Calculated properties

| formula | system | method | calculated electronic band gap [eV] | experiment |
|---|---|---|---|---|
| NiAs-type NiS | -2.4% biaxial strain parallel to (0001) | GGA-PBE | 0.00 | unstrained NiS (hexagonal NiAs-type, low-temperature phase, P63/mmc): band gap 0.15 eV (single crystal, optical reflectivity) |